First-principles data

* CoSeCl [P-3m1]: r2SCAN+rVV10 mean atomic volume 19 Å³ per atom
* CoFeTeO6 [P42nm]: r2SCAN+U mean atomic volume 11 Å³ per atom
* NbCoLiO4 [P2_12_12_1]: r2SCAN+U mean atomic volume 11 Å³ per atom
* K3NaS2 [P21/m]: HSEsol mean atomic volume 27 Å³ per atom
* Fe3Ti2Zr [P6_3/mmc]: r2SCAN mean atomic volume 15 Å³ per atom
* IrFeMn2 [P4/mmm]: r2SCAN mean atomic volume 13 Å³ per atom
* Al2Zn3Te6 [P31m]: HSEsol mean atomic volume 30 Å³ per atom
* Ta4PbAs3 [Pmm2]: r2SCAN mean atomic volume 19 Å³ per atom
* RbICl [I4/mmm]: PBE mean atomic volume 56 Å³ per atom
* WSrO4 [I-42m]: PBE mean atomic volume 17 Å³ per atom
* C2NCl5 [P3m1]: r2SCAN+D4 mean atomic volume 27 Å³ per atom
* Ti3Fe3Si2B [P-62m]: r2SCAN mean atomic volume 12 Å³ per atom
* Co(OH)F [Pmn21]: r2SCAN mean atomic volume 9 Å³ per atom
* NaKSO4 [I-4]: HSE06 mean atomic volume 17 Å³ per atom; vs experiment: NaKSO4 (P3m1): volume 13.96 Å³/atom (diffraction)
* KCuF3 [P4/mbm]: PBE mean atomic volume 14 Å³ per atom; vs experiment: KCuF3 (I4/mcm): volume 13.49 Å³/atom (diffraction)
* orthorhombic Mn2B: r2SCAN mean atomic volume 9 Å³ per atom; vs experiment: Mn2B (I4/mcm): volume 9.29 Å³/atom (diffraction)